crystal  space group  case  experimental value  method  remark  result
Cu6GaGe  P-6m2  on the lattice of Cu6SnGe  -  r2SCAN meta-GGA  -  mean NN distance 2.612 angstrom; average Ga-site bond length (12 nearest neighbors) 2.662 angstrom
Ba2Cu2CoO2Se2  I4/mmm  -  -  PBEsol+DMFT  -  theoretical band gap 0.67 eV
HfSnSe4  Cmmm  -  -  GGA-PBEsol  without LO-TO splitting  maximum zone-center phonon frequency (no LO-TO splitting) 224 1/cm
aluminum monoxycarbide  R-3m  -  -  DFT-LDA  -  mean atomic volume 9.7 Å3/atom
LiMg2AlSe4  I-4  -  -  GGA-PBEsol  -  mean atomic volume 24.4 Å3/atom
MnFe7N2  I4/mmm  -  -  MS0  not the ground state  theoretical band gap 0.00 eV
CdZnGeSe4  I-4  uniaxial strain ε = +1.2% along [100]  -  r2SCAN meta-GGA  -  minimum optical phonon frequency ω_min at the Γ point (imaginary modes negative) 63.60 1/cm; ⟨ε∞⟩ 6.951; n∞ (orientational average) 2.636
InGa5P5Sb  P3m1  under biaxial strain of +1.2% in the (0001) plane  -  r2SCAN meta-GGA  without LO-TO splitting  maximum zone-center phonon frequency (no LO-TO splitting) 372 1/cm
CoIrAg  I4mm  -  -  r2SCAN meta-GGA  without LO-TO splitting  maximum zone-center phonon frequency (no LO-TO splitting) 241 1/cm
RbAgBr2  P4/nmm  -  -  r2SCAN meta-GGA  -  mean atomic volume 34.3 Å3/atom
Rh2Ga2Sn  P-3m1  -  -  vdW-DF  -  mean atomic volume 18.9 Å3/atom
Mn3Te4  R-3m  -  -  r²SCAN+rVV10  doubtful  density of states N(E) averaged over approximately EF ± 0.2 eV 0.287 states/eV per atom; electron spin polarization in an energy window around EF 98.97 %
NbRhNi  P63/mmc  -  -  PET-OMat-S (machine-learned potential)  -  mean atomic volume 14.3 Å3/atom
Pb3CdTe4  Pmmm  under biaxial strain of -1% in the (001) plane  -  r2SCAN meta-GGA  -  minimum optical phonon frequency ω_min at the Γ point (imaginary modes negative) -32.51 1/cm
GeSi3  P-4m2  (001) plane strained biaxially by +1.5%, remaining dimensions unchanged  -  DFT-LDA  -  theoretical band gap 0.41 eV
InGaSTe2  Cc  (001) plane strained biaxially by -1.5%, remaining dimensions unchanged  -  r2SCAN meta-GGA  -  minimum optical phonon frequency ω_min at the Γ point (imaginary modes negative) 39.78 1/cm; ⟨ε∞⟩ 7.479; n∞ (orientational average) 2.735
InAl2NSb2  Cm  -  -  DFT-LDA  -  heat of formation -0.33 eV per atom
Cd3Pt2Au  P4/mmm  -  -  PET-OMat-S (machine-learned potential)  -  mean atomic volume 18.2 Å3/atom
BaMgAl3  F222  -  -  r²SCAN+D3(BJ)-ATM  -  mean atomic volume 24.9 Å3/atom
CoAg3Zn4  P4/mmm  -  -  PBEsol+DMFT  -  maximum dynamically screened moment of a d shell in the paramagnetic state 0.200 μB; max. instantaneous d moment 1.342 μB; mass enhancement factor 1.251
MnP-type nickel monosilicide  -  -  -  WC  -  density of states N(E) averaged over approximately EF ± 0.2 eV 0.273 states/eV per atom
vacancy-ordered double perovskite cesium hexaiodotellurate  -  -  a = 11.691 Å (single crystal, 293 K, single-crystal X-ray diffraction), density 4.7 g/cm³ (cubic)  r2SCAN meta-GGA  -  length of lattice vector a 11.90 angstrom; density 4.556 g cm⁻³; mean NN distance 3.235 angstrom; average I nearest-neighbor distance 2.957 angstrom
stannite Cu2CdSnS4  I-42m  -1.2% uniaxial strain along [001]  -  r2SCAN meta-GGA  -  E(ε) − E(0) 0.415 meV per atom; σ_uniaxial (tensile > 0) -0.516 GPa
CaF2  Fm-3m  +1% biaxial strain in the (110) plane  -  PET-OMat-S (machine-learned potential)  -  E(ε) − E(0) 1.202 meV per atom; average of the two in-plane principal stresses (tension taken as positive) 1.337 GPa
wurtzite indium(III) nitride  P63mc  applied [1-100]–[0001] shear of +3%  InN (F-43m): highest zone-centre phonon 457 cm⁻¹ (film, Raman scattering)  GFN1-xTB (tight binding)  without LO-TO splitting  maximum zone-center phonon frequency (no LO-TO splitting) 432 1/cm
Co3Ag2Cu3  P3m1  -  -  DFT-LDA  doubtful: it includes the strain energy of another functional's geometry  heat of formation 0.24 eV per atom
indium monosulfide  Pnnm  (100) plane strained biaxially by +1%, remaining dimensions unchanged  -  r2SCAN meta-GGA  -  E(ε) − E(0) 1.581 meV per atom; average of the two in-plane principal stresses (tension taken as positive) 0.995 GPa
Ba2ZrTiN4  P4mm  -  -  r²SCAN+SOC  -  mean atomic volume 17.1 Å3/atom
Sc10CuAu  I4/mmm  -  -  PET-OMat-S (machine-learned potential)  -  GH 23.08 GPa; Hill-averaged Young's modulus 60.80 GPa; C11 80.94 GPa; C12 38.14 GPa; C13 49.33 GPa; C33 63.73 GPa
LaYInAl  F-43m  -  -  rev-vdW-DF2  -  C44 47.20 GPa; ν_VRH 0.300
Al5As4Sb  R3m  -  -  optB86b-vdW  doubtful: it includes the strain energy of another functional's geometry  heat of formation -0.40 eV per atom
AgCuAl2S4  I-42m  -  -  HSE06 hybrid DFT  -  theoretical band gap 2.64 eV